Computed values

cubic magnesium silicide (+2.4% uniaxial strain along [001]) was studied in WC, where its average volume per atom equals 21.5 A^3/atom. Experiment gives unstrained Mg2Si (Fm-3m) a volume of 21.22 Å³/atom (diffraction). Within hybrid DFT (HSE06), Tl2NaInF6 in I4/m is found to have an average volume per atom of 16.9 A^3/atom. Pb2AlTaO6 in Fm-3m was studied in Hartree-Fock, where its average volume per atom equals 12.2 A^3/atom. Within hybrid DFT (HSE06), Co2Pt in P-3m1 (remark: doubtful: the run may have ended in a false, metastable or unconverged electronic or spin state) is found to have an average volume per atom of 13.3 A^3/atom.